Crystal, Symmetry, Case, Functional, Computed band gap [eV], expt.
Mg12S10TeSe, C2, -, PBEsol0, 4.15, -
InAuPd4(100) surface, "C2/m, No. 12", 16.8 Å thick film, HSE, 0.00, -
NbZrNO3(100) surface, "P2_1, No. 4", 10.0 Å thick film, HISS, 4.50, -
Ni5GaSe2, I4/mmm, "sheet, 1 layer", PBEsol+DMFT, 0.00, -
Sr2CdSb2, Cmc21, -, HSE, 1.25, -
AuPd4Nb5(110) surface, "P4/mmm, No. 123", 5.9 Å thick film, LDA, 0.00, -
NbTi2Sb, -, "(110)-oriented slab, thickness t ≈ 10 Å (ordered-cell indices)", GGA-PBEsol, 0.00, -
CoRu2(0001) surface, "P-3m1, No. 164", 18.9 Å thick film, HSE, 0.00, -
Pd2K4Te3Se, "Cm, No. 8", -, HSE, 1.66, -
LuBiO4, P21/c, "(100) surface, 7.6 Å film", HSE, 1.95, -
Rh3Nb(111) surface, "Pm-3m, No. 221", 8.9 Å thick film, LDA, 0.00, -
Nb5TaB8, "C2, No. 5", -, HSE, 0.00, -
ZnPt2Fe(110) surface, "P4/mmm, No. 123", 3.9 Å thick film, WC, 0.00, -
NbRbCl6(11-20) surface, "R-3, No. 148", 4.7 Å thick film, HSE, 3.65, -
ZnIr3Fe2(101) surface, "P4/mmm, No. 123", 10.4 Å thick film, GGA-PBEsol, 0.00, -
LiAgMoO4, I-4, -, HSE, 4.45, -
TaIr2RuSi2, I4mm, -, HSE, 0.00, -
Bi2Sr3Ba3SbCl3, "Cm, No. 8", -, HISS, 1.76, -
SnMo2WS8, "Pm, No. 6", "free-standing 2D crystal, 2-layer stack", rev-vdW-DF2, 0.00, -
zinc blende beryllium telluride, -, -, HSE06@PBE, 2.64, band gap 2.7 eV (zincblende)
AlGa2Te3, "C2/m, No. 12", -, rev-vdW-DF2, 1.03, -
AgAlSe2, P42/m, "(101) surface, 8.6 Å film", HSEsol, 3.33, "bulk AgAlSe2 (I-42d): band gap 2.7 eV (powder, diffuse reflectance)"
IrFe5(100) surface, "Cmmm, No. 65", 8.1 Å thick film, HSE, 0.00, -
InAu2SbBi2, -, "(11-20)-oriented slab, thickness t ≈ 9 Å (ordered-cell indices)", HSE, 0.00, -
Ti5Se4(101) surface, "I4/m, No. 87", 9.7 Å thick film, HSE, 0.00, -
In2AlNP2, Imm2, "(010) surface, 3.9 Å film", HISS, 1.66, -
silver selenate(001) surface, "Fddd, No. 70", 9.4 Å thick film, r²SCAN+D3(BJ), 1.25, -
Zn2HgMgS4, "Cm, No. 8", -, HSE, 2.44, -
Cd4S3Te(010) surface, "Cm, No. 8", 4.2 Å thick film, HISS+SOC, 3.52, -
Nb3Al2C, P4132, "(001) surface, 8.8 Å film", GGA-PBEsol, 0.00, -
CuY2Ca(110) surface, "P4/mmm, No. 123", 7.4 Å thick film, r²SCAN, 0.00, -
Ag4AuPd(010) surface, "C2/m, No. 12", 8.1 Å thick film, HSE, 0.00, -